Simulation summary

PET-OMat-S (machine-learned potential) predicts that monoclinic ordered YSi0.25Ge0.75 in Cm has a volume of 23 Å³/atom. r2SCAN gives tetragonal RhRuLaAs2 in I-4m2 (on the lattice of CaRuRhAs2) a ρλ product along [001] of 17.48 10⁻¹⁶ Ω m². MACE-MPA-0+D3(BJ) (machine-learned potential) gives monoclinic Bi2Ba2O5 in P21/c a lowest Γ-point phonon frequency excluding acoustic modes (imaginary reported as negative) of 43.49 cm-1. LDA gives cubic AlSb in F-43m (+0.75% shear strain between [110] and [001]) (remark: without LO-TO splitting) a highest optical phonon frequency at Γ of 317 cm-1. Experimentally, unstrained AlSb (F-43m) has a highest zone-centre phonon of 319 cm⁻¹ (infrared reststrahlen reflectivity). mBEEF predicts that EuMgZnAl in F-43m (at 1.5 GPa) has an electronic DOS in a window of about ±0.2 eV centered on the Fermi energy of 0.518 states/eV per atom, a mean carrier speed at the Fermi energy of 5.126 10⁵ m/s, a spin polarisation in the vicinity of the Fermi level of 42.66 % and a maximum local spin moment of 6.668 μ_B. r2SCAN predicts that monoclinic Rh2IrV3 in C2/m has a mass density of 11.31 g/cm^3, a mean nearest-neighbor separation of 2.626 Å, an a-axis lattice constant of 8.206 Å, a unit cell dimension b of 3.861 Å, a c-axis length of 5.288 Å and an interaxial angle β in the conventional cell of 105.0 deg. PBEsol predicts that NbW3CN3 in P-6m2 has a volume of 10 Å³/atom. PET-MAD-S 1.6 (machine-learned potential) gives monoclinic ordered Rb0.5Cs0.5ZnAs0.75P0.25 in Cm an E_form of -0.6 eV/atom.